Simulation summary

Re₂Sn₂S₇Se (space group P3m1)
functional: PBEsol+SOC
density of states N(E) averaged over approximately E_F ± 0.4 eV: 0.481 states/eV per atom
highest spin moment of any atom: 0.758 μ_B
magnitude of the largest atomic orbital magnetic moment: 0.222 μ_B

Mn₂PdNi₆ intermetallic (space group C2/m)
functional: AM05
density of states N(E) averaged over approximately E_F ± 0.2 eV: 1.436 states/eV per atom
spin polarization P close to the Fermi level: -24.24 %
highest spin moment of any atom: 3.370 μ_B

CdZn4S2Se3 (space group Imm2), -3% biaxial strain in the (100) plane
functional: PBEsol
cell volume per atom: 21.4 A^3/atom

yttrium rhodium oxide Y₅Rh₂O₁₂ (space group C2/m)
functional: r2SCAN
density of states N(E) averaged over approximately E_F ± 0.4 eV: 0.212 states/eV per atom
spin polarization P close to the Fermi level: -86.75 %
highest spin moment of any atom: 0.769 μ_B

C₁₄H₂₄CoN₂O₁₅P₄ (space group C2/c)
functional: SCAN0
remark: doubtful: the run may have ended in a false, metastable or unconverged electronic or spin state
computed band gap: 4.36 eV

copper manganese oxide CuMnO₂ (space group P-1), under uniaxial strain of -0.5% in the [100] direction
functional: r2SCAN
a: 2.864 Å
b lattice parameter: 3.132 Å
lattice parameter c: 5.894 Å
ρ: 5.459 g cm⁻³
average nearest-neighbour interatomic distance: 1.855 Å
smallest first-neighbour distance of copper: 1.832 Å
measured: CuMnO2 (triclinic distorted delafossite, C-1 setting, P-1): a = 5.575, b = 2.88, c = 5.893 Å (2 K, neutron powder diffraction, on the paper's own axes); unstrained CuMnO2 (crednerite, C2/m): density 5.3 g/cm³

Rb2Sb2TeSe3 (space group P1)
functional: r2SCAN
elastic Debye temperature θ_D: 112.8 K

ScAgAlSn intermetallic (space group Pmmm)
functional: SevenNet-l3i5 (machine-learned potential)
cell volume per atom: 20.0 A^3/atom